| Compound | Symmetry | Functional | Bulk modulus [GPa] | measured |
|---|---|---|---|---|
| Ni3Al2Sn | P-3m1 | HSE06 | 161 | - |
| Ca2FSb | #59 | PET-MAD-S 1.6 (machine-learned potential) | 44 | - |
| Al3PtTi2 | #166 | PBEsol | 148 | - |
| Hg3Se2Te2Zn | #25 | Stillinger-Weber (force field) | 50 | - |
| Br5Cs2IZr | #107 | PBEsol | 11 | - |
| AsNb3Sb3Ta | #25 | PET-OMat-S (machine-learned potential) | 136 | - |
| VAu | Pmma | PBEsol | 203 | - |
| Pb2Zn2S3Se | R-3m | PET-OMAD-S (machine-learned potential) | 69 | - |
| Ca2SSe5Sn4 | #65 | PET-OMat-S (machine-learned potential) | 49 | - |
| Ga2In2P3Sb | #160 | PET-OMAD-S (machine-learned potential) | 62 | - |
| PtCu3 | Cmmm | r²SCAN | 188 | - |
| F4InSc | #15 | PET-MAD-S 1.6 (machine-learned potential) | 25 | - |
| B6HfV2 | #191 | MACE-MPA-0 (machine-learned potential) | 280 | - |
| Ba2CuPt | #38 | r²SCAN | 30 | - |
| GeInTe3 | #148 | PET-OMAD-S+D3(BJ) (machine-learned potential) | 39 | - |
| Bi3S4Se2Y | #6 | PET-OMAD-S+D3(BJ) (machine-learned potential) | 40 | - |
| fluorite-type Al2Cu | - | PET-OMAD-S (machine-learned potential) | 99 | Al2Cu (I4/mcm): bulk modulus 117 GPa (powder, equation of state fit) |
| La2NaO6Ta | #146 | PBEsol | 70 | - |
| O4PbZr | #65 | SevenNet-l3i5 (machine-learned potential) | 153 | - |
| InZnZr2 | #139 | PBEsol | 108 | - |
| Al5Pt | #164 | PBEsol | 102 | - |
| CSc6Sn2 | #225 | HSE12 | 84 | - |
| CaSiSeO6 | P312 | HISS+SOC | 150 | - |
| TaCuAl | Imma | MACE-MPA-0 (machine-learned potential) | 190 | - |
| MoPtW2 | #123 | PET-MAD-S 1.6 (machine-learned potential) | 262 | - |
| BiMn4Pt4Sb3 | #215 | PBEsol | 121 | - |
| Cl6CsHfRb | #216 | SG4 | 9 | - |
| AgAl2Zr | #123 | PBEsol | 115 | - |
| As2Cd3O8 | #2 | PBEsol | 58 | - |
| Rh5Ru | P4/mmm | PET-OMAD-S (machine-learned potential) | 283 | - |
| Sn2Ge3Si3 | R3m | SevenNet-0 (machine-learned potential) | 53 | - |
| NbGeP | P4/nmm | HISS | 182 | - |